Computed values

- Au₅Cu₄ in No. 139: EAM (force field) (remark: doubtful: it relaxed to a cell whose proportions differ from the given one's by over 8%) volume 14.8 Å³/atom
- V₂Cu₃Au in No. 6: PBEsol volume 13.0 Å³/atom
- Ba₂ZnSeO₆ in No. 225: MACE-MPA-0 (machine-learned potential) volume 13.3 Å³/atom
- CdHg₃Se₄ in No. 121: LDA volume 27.8 Å³/atom
- CaSnZnCdO4 in Pm: MACE-MPA-0 (machine-learned potential) volume 16.6 Å³/atom
- Ti3Mn5 in Im-3m: r2SCAN volume 12.3 Å³/atom
- Rb₂KV₃Cl₁₈ in No. 44: PBEsol volume 28.4 Å³/atom
- Cs4BeP2 in R-3m: HSE06 volume 40.9 Å³/atom
- LuSeH in No. 187: SCAN+rVV10 volume 15.2 Å³/atom
- MgZnF₂ in No. 166: r2SCAN volume 16.1 Å³/atom
- beta-AgI: PBEsol volume 33.5 Å³/atom; vs experimental value: volume 34.03 Å³/atom (diffraction)
- K2NiTe2 in C2/m: PBEsol volume 30.3 Å³/atom
- Cd2Ga8Sb8TeS in Pm: SG4 volume 28.5 Å³/atom
- ZrSc2Pt3Zn3 in Amm2: r2SCAN+D3(BJ)-ATM volume 17.1 Å³/atom
- PtSTe in No. 8: rVV10 volume 24.2 Å³/atom
- CoNiCu₆Al₄ in No. 12: PBEsol volume 12.4 Å³/atom